Formula	Space group	Case	Method	Remark	Result	lab value
Ba<sub>2</sub>InNbO<sub>6</sub> (barium indium niobate)	Fm-3m	-	DFT-PBEsol	-	volume 14.1 Å³ per atom	-
Ti<sub>2</sub>HfSr<sub>3</sub>O<sub>9</sub>	P4/mmm	-	DFT-PBE	-	lattice constant a 4.028 Å; lattice constant c 11.98 Å; density 5.822 g/cm³; mean distance to the nearest neighbour 2.141 Å; shortest distance from O to its first shell of neighbours 1.930 Å; longest distance from O to its first shell of neighbours 2.109 Å	-
PdMg<sub>2</sub>	P6<sub>2</sub>22	-	DFT-r2SCAN	doubtful: it includes the strain energy of another functional's geometry	formation energy -0.51 eV per atom	-
NbPb<sub>2</sub>ScO<sub>6</sub>	Pmm2	-	DFT-r2SCAN	-	volume 13.9 Å³ per atom	-
CuZr	Cmcm	-	DFT-PBE	-	density of states within about 0.2 eV of the Fermi level 0.980 states/eV per atom; mean Fermi velocity 2.332 10⁵ m/s; energy relative to the Cm structure 4.72 meV/atom	-
rock-salt titanium monocarbide	-	-	DFT-r2SCAN	doubtful: it includes the strain energy of another functional's geometry	formation energy -1.04 eV per atom	formation enthalpy -44.1 kcal/mol, or -0.956 eV/atom (298 K, composition TiC0.996, corrected with newer TiO2 formation heat, combustion calorimetry)
hcp palladium	-	under 4.5 GPa pressure	DFT-PBEsol	-	volume 14.4 Å³ per atom	Pd (Fm-3m) at ambient pressure: volume 14.71 Å³/atom (diffraction)
Ba2MnOF6	Cc	-	PBE+U	-	formation energy -3.45 eV per atom	-
ZnPdMg<sub>2</sub>	P4/mmm	uniaxially strained by -2% along [110]	DFT-PBEsol	-	lattice constant a 3.170 Å; lattice constant c 6.438 Å; density 5.657 g/cm³; mean distance to the nearest neighbour 2.721 Å; shortest distance from Zn to its first shell of neighbours 2.796 Å; longest distance from Zn to its first shell of neighbours 3.219 Å	-
WNbS<sub>2</sub>Te<sub>2</sub>	P3m1	uniaxially strained by +2.4% along [1-100]	optB88-vdW	-	density of states within about 0.2 eV of the Fermi level 0.647 states/eV per atom	-
InAlScYN<sub>4</sub>	Cm	uniaxially strained by +1.2% along [001]	PET-MAD-S 1.6 (machine-learned potential)	-	energy relative to the unstrained cell 0.855 meV/atom; uniaxial stress, positive in tension 1.881 GPa	-
PtMo	P-6m2	ε<sub>biax</sub> = -2% in the (0001) plane	MEAM (force field)	-	volume 14.7 Å³ per atom	-
Hg<sub>4</sub>CdS<sub>5</sub>	I-4m2	uniaxially strained by +3% along [110]	Stillinger-Weber (force field)	-	volume 25.3 Å³ per atom	-
HfZrO<sub>4</sub> (HZO)	P-4m2	uniaxially strained by -1% along [001]	DFT-PBEsol	-	mean transverse strain 0.113 %	-
AlTaO<sub>4</sub> (aluminium tantalate)	Cm	Cm-ordered, unlike-pair fraction 50%	DFT-r2SCAN	-	volume 12.7 Å³ per atom	AlTaO4 (C2/m): volume 11.73 Å³/atom (diffraction)
ordered InGa0.5Al0.5O3	R3	under 10 GPa	MACE-MPA-0+D3(BJ) (machine-learned potential)	-	volume 10.2 Å³ per atom	-